First-principles data

Within HSE06, SrMgBiH in P4/nmm is found to have a computed smallest valence-to-conduction band gap at the same k-point of 1.453 eV, a directional harmonic mean hole mass ⟨1/m_h*⟩⁻¹ of 0.256 mₑ, a G_H of 24.30 GPa, a Hill-averaged Young's modulus of 59.11 GPa, a C11 of 82.95 GPa and a C12 of 14.20 GPa.
1T-hafnium(IV) selenide (pressurized to 1 GPa) was studied in HSE06+D3(BJ), where its computed smallest valence-to-conduction band gap at the same k-point equals 1.966 eV. When HfSe2 (1T, P-3m1) at ambient pressure is measured, the smallest direct gap is 2.02 eV (reflectivity).
Within HSE06, SbAlO₃ in Pm3̄m is found to have a computed smallest valence-to-conduction band gap at the same k-point of 1.959 eV.
NaIn₂GaI₄ in P2/m was studied in GW (G₀W₀@r²SCAN), where its computed smallest valence-to-conduction band gap at the same k-point equals 2.477 eV.
Within rSCAN, CaAl₂S₄ (calcium thioaluminate) in I422 is found to have a computed smallest valence-to-conduction band gap at the same k-point of 4.136 eV. Measurements on CaAl2S4 (Fddd) find a band gap of 4.83 eV (single crystal, 13 K, optical absorption).
Within AM05, SrPdH₂ in R3̄m is found to have a computed smallest valence-to-conduction band gap at the same k-point of 0.773 eV.
Within HISS, In₄PAsSb₂ in Amm2 is found to have a computed smallest valence-to-conduction band gap at the same k-point of 0.572 eV and a directional harmonic mean hole mass ⟨1/m_h*⟩⁻¹ of 0.097 mₑ.
GeSi₄C₅ in I4̄m2 was studied in optB88-vdW, where its computed smallest valence-to-conduction band gap at the same k-point equals 2.003 eV.
Within revM11, hexagonal chromium disilicide (under biaxial strain of -1.5% in the (0001) plane, other dimensions fixed) is found to have a computed smallest valence-to-conduction band gap at the same k-point of 6.344 eV. In the lab, unstrained CrSi2 (P6222) shows a smallest direct gap of 0.67 eV (optical absorption).
Ba₄Se₃Te in I4/mmm was studied in r²SCAN, where its computed smallest valence-to-conduction band gap at the same k-point equals 2.240 eV.
Within QSGW, tetragonal rutile stannic oxide (under uniaxial strain of +3.6% in the [001] direction) is found to have a computed smallest valence-to-conduction band gap at the same k-point of 3.608 eV. Measurements on unstrained SnO2 (rutile, P42/mnm) find a band gap of 3.5 eV.
CsKMg₂As₂ in P4mm was studied in SCAN, where its computed smallest valence-to-conduction band gap at the same k-point equals 1.551 eV.